r²SCAN+rVV10 gives Th2Ga (I4/mcm) a cell volume per atom of 27.3 Å³/atom. Measurements on Th2Ga (I4/mcm) find a volume of 27.75 Å³/atom (diffraction).